Simulation summary

With CAM-B3LYP, we obtain for Ga₂Te₃ (Imm2) (remark: doubtful) a theoretical min. direct gap of 3.626 eV.

With GLLB-SC, we obtain for HgSn₂Pb₂S₅ (Cm) (+1.5% biaxial (001) strain at constant perpendicular cell length) a theoretical min. direct gap of 1.345 eV.

With HSE06, we obtain for pyrochlore-type In₂Si₂O₇ ([001]–[110] shear strain: +1.8%) a theoretical min. direct gap of 4.308 eV, an energy difference ΔE with respect to the unstrained lattice of 0.843 meV per atom and a σ_shear of 1.561 GPa.

Calculations on ZnHg₃STe₃ (R3m) ([11-20]–[0001] shear strain: +5.4%) with HSE06 (remark: doubtful: the cell may not be fully relaxed) yield a theoretical min. direct gap of 0.542 eV.

With MS-PBEl, we obtain for C₂N₂S₃ (Pnma) a theoretical min. direct gap of 3.050 eV.

Calculations on 4H-Ge (P63/mmc) (+1.5% shear strain between [0001] and [11-20]) with SCAN (remark: doubtful: the gap is so narrow that the bands may be crossed or inverted) yield a theoretical min. direct gap of 0.050 eV.

Calculations on CN2OSe2 (P212121) (at 4 GPa) with HSE06+D3(BJ) yield a theoretical min. direct gap of 1.616 eV.

Calculations on ordered HfBr₂.₅Cl₀.₅ (Amm2) with HSE06+D3(BJ) yield a theoretical min. direct gap of 0.969 eV.

Calculations on Nb₂HfBaO₈ (P-3m1) with r2SCAN yield a theoretical min. direct gap of 4.848 eV.

With rev-vdW-DF2, we obtain for Cl (Cmce) (+2.25% [100] uniaxial strain, lateral dimensions fixed) a theoretical min. direct gap of 2.170 eV.

Calculations on PdSiSe₃ (C2/m) (-1% strain applied along the [100] axis) with rev-vdW-DF2 yield a theoretical min. direct gap of 1.011 eV.

With evGW@r2SCAN, we obtain for Ga₂Te₅ (Cmc2₁) a theoretical min. direct gap of 1.618 eV. As measured, Ga2Te5 (I4/m) has a smallest direct gap of 1.36 eV (film, optical absorption corrected for scattering).

Calculations on C₂Cl₄N₃P (Cmcm) (at 1 GPa) with r2SCAN+rVV10 yield a theoretical min. direct gap of 3.851 eV.

With rVV10, we obtain for Si₂HCl₅ (P2₁/c) (+1.2% strain applied along the [001] axis) a theoretical min. direct gap of 4.668 eV.

Calculations on Zn₃Hg₂MgCaS₇ (Cm) (at 1 GPa) with HSE06 yield a theoretical min. direct gap of 2.441 eV.

Calculations on Al₃Ga₅Te₃Se₅ (P3m1) ([11-20]–[1-100] shear strain: +2.4%) with vdW-DF2 yield a theoretical min. direct gap of 0.272 eV.

Calculations on SnAu₂SrSe₄ (I222) (at 8 GPa) with HSE06 yield a theoretical min. direct gap of 0.659 eV.

With HSE06, we obtain for AuNa₃Te₂ (I4₁32) a theoretical min. direct gap of 2.990 eV.

Calculations on C₁₃H₁₂N₂O₂ (P-1) (at 2 GPa) with DSH yield a theoretical min. direct gap of 4.968 eV.

With HISS+SOC, we obtain for WCs₂Cl₄I₂ (I4/mmm) (remark: doubtful) a theoretical min. direct gap of 1.780 eV.

Calculations on HfPbS₃ (R3c) with PBEsol yield a theoretical min. direct gap of 1.294 eV.

Calculations on Si2H7N3O2 (P-1) with DD-PBE0 yield a theoretical min. direct gap of 6.728 eV.

With vdW-DF2, we obtain for NbKO₃ (Amm2) a theoretical min. direct gap of 2.789 eV.

Calculations on B₂S₂O₉ (C2) (under biaxial strain of +1.5% in the (001) plane) with mTASK yield a theoretical min. direct gap of 10.28 eV.